DFT results

Compound; Symmetry; Case; Method; Ionization energy [eV]; observed
2H-WS2; P63/mmc; sheet, 5 layers; HSE06@PBE; 5.31; WS2 (R3m): ionisation energy 5.74 eV (film, 1 layer)
Al2S3; R-3c; (0001) surface plane, 5.4-Å-thick slab; PBE0@PBE; 6.96; -
rock-salt PbTe; Fm-3m; (001) surface, 19.7 Å film; PBE+SOC; 4.58; PbTe (Fm-3m): ionisation energy 4.9 eV (photoemission threshold)
Ga2O3; -; (100)-oriented film, ca. 12 Å thick; AM05; 7.07; -